DFT results

PET-MAD-S 1.6 (machine-learned potential) gives HfZrSiGe [Pm] an E_form of -0.85 eV/atom.

SevenNet-l3i5 (machine-learned potential) predicts that copper gallium oxide [R3m] (at 1.5 GPa) has a V/N of 12.2 Å³ per atom. As measured, CuGaO2 (R-3m) at ambient pressure has a volume of 11.32 Å³/atom (diffraction).

LAK predicts that V₂W₃ [C2/m] (uniaxial strain ∥ [001]: +2.4%) has a theoretical band-gap energy of 0.00 eV.

r2SCAN meta-GGA gives Ta₃Al₅ [Pmmm] ((010) biaxial strain, ε = +1.2%) a D(E) averaged from about 0.2 eV below to about 0.2 eV above E_F of 0.435 states/eV per atom, a strain energy E_s of 3.401 meV atom⁻¹ and an average in-plane normal stress (+ tensile, − compressive) of 2.773 GPa.

GGA-PBE predicts that Cs₂PtC₂ [P3̄m1] ((101̄0) biaxial strain, ε = -2.25%) has a V/N of 29.2 Å³ per atom. When unstrained Cs2PtC2 (P-3m1) is measured, the volume is 28.71 Å³/atom (diffraction).

DFT-LDA gives hexagonal boron nitride (uniaxial strain ∥ [11̄00]: +0.5%) a V/N of 8.6 Å³ per atom. When unstrained BN (P63/mmc) is measured, the volume is 9.04 Å³/atom (diffraction).

EAM (force field) predicts that Fe₈CuNi₃ [P3̄m1] has a V/N of 11.5 Å³ per atom.

EAM (force field) predicts that FeCo2Ni [R-3m] (remark: without LO-TO splitting) has a top zone-centre optical mode of 308 1/cm.

GGA-PBEsol predicts that Ga₂BP₃ [Imm2] has a V/N of 16.9 Å³ per atom.

PBE+D3 predicts that InAl5 [P2/m] (on the lattice of CdAl5) (remark: doubtful: the k-mesh, or the interpolation on it, may be too coarse) has a D(E) averaged from about 0.2 eV below to about 0.2 eV above E_F of 0.369 states/eV per atom.

GGA-PBE predicts that a two-dimensional (2D) nanosheet of molybdenum disulfide (-2% in-plane biaxial strain) has a ⟨d_NN⟩ of 2.408 Å, a vertical distance between the top and bottom atoms of 3.497 Å, a shortest Mo–neighbor distance in the first coordination shell of 2.383 Å and a longest Mo bond length in the first coordination shell of 2.735 Å.

PET-OMat-S (machine-learned potential) gives AgCu₂Al [P6̄m2] a lowest optical phonon frequency at Γ (imaginary shown as negative) of 62.37 1/cm.

GGA-PBEsol predicts that a sheet of MnFeSSe (+2.4% uniaxial strain in its plane, at right angles to a shortest lattice vector, other dimensions held) (remark: doubtful) has a D(E) averaged from about 0.2 eV below to about 0.2 eV above E_F of 0.539 states/eV per atom, a spin polarisation of the electronic states near the Fermi level of 14.05 %, a highest spin magnetic moment among all atomic sites of 2.523 μ_B, a strain energy E_s of 1.205 meV atom⁻¹ and a 2D uniaxial stress σ (positive in tension) of 0.571 N/m.

GGA-PBEsol gives Sr₂TiSnO₆ [P4/mmm] a calculated density of 5.752 g/cm³, a ⟨d_NN⟩ of 2.123 Å, a cell parameter a of 3.989 Å, a unit-cell parameter c of 7.943 Å and an average of the 12 shortest interatomic distances from the Sr site of 2.817 Å.

revPBE gives Fe3PtNi2 [C2/m] (+2% biaxial strain in the (001) plane) a magnetization M of 1.67 μ_B/atom.

GGA-PBE gives ordered Si₀.₅Ge₀.₂₅Sn₀.₂₅ [Pmm2] a D(E) averaged from about 0.2 eV below to about 0.2 eV above E_F of 0.099 states/eV per atom.

GGA-PBE predicts that BST50 [P4/mmm] (applied [110]–[001] shear of +6.75%) has a theoretical band-gap energy of 1.60 eV. Experiment gives Ba0.5Sr0.5TiO3 (alloy, Pm-3m) an optical gap of 3.05 eV (film, spin-coated at 5500 rpm on Si, annealed at 850 C, Tauc plot from reflectance).

PBE+D3(BJ) gives ordered GaP₀.₅Sb₀.₅ [P4̄m2] (+3% (001) biaxial strain, out-of-plane dimension fixed) (remark: without LO-TO splitting) a top zone-centre optical mode of 305 1/cm.

GGA-PBEsol predicts that NbWCN [P3m1] has an E_form of -0.52 eV/atom.

GGA-PBE gives YFeCu [Imma] ((001) biaxial strain, ε = -2%) a magnetization M of 0.39 μ_B/atom.

DFT-LDA gives tellurium [Pm3̄m] (applied [100]–[001] shear of +1.12%) a ⟨d_NN⟩ of 3.131 Å, a shortest Te–neighbor distance in the first coordination shell of 3.131 Å and a longest Te bond length in the first coordination shell of 3.131 Å.

PET-OMat-S+D3(BJ) (machine-learned potential) gives zirconia [P4₂/nmc] an elastic modulus C44 of 33.81 GPa, a Poisson's ratio (Voigt–Reuss–Hill average) of 0.318, a polycrystalline longitudinal elastic wave velocity v_l of 6.817 km s⁻¹, a transverse sound velocity v_t of the polycrystalline aggregate of 3.523 km s⁻¹ and a Debye temperature derived from elastic moduli of 523.1 K. In experiments on ZrO2 (P42/nmc), the Poisson's ratio is 0.32 (tetragonal, ceramic). In experiments on ZrO2 (phase not stated), the longitudinal speed of sound is 7020 m/s (ceramic, sample density 5.70 g/cm3) and the transverse speed of sound is 3660 m/s (ceramic, sample density 5.70 g/cm3).

GGA-PBE predicts that BaHfO₂S [P4/mmm] (remark: doubtful) has a hole effective mass (harmonic mean over directions) of 1.574 m₀.

r2SCAN meta-GGA gives InB₂N₂P [P3m1] (remark: doubtful: the cell is unstable against strain in DFT) an elastic modulus C11 of -149.9 GPa, an elastic modulus C12 of 540.6 GPa, an elastic modulus C13 of 90.48 GPa, an elastic modulus C33 of 476.7 GPa and an elastic modulus C44 of 71.47 GPa.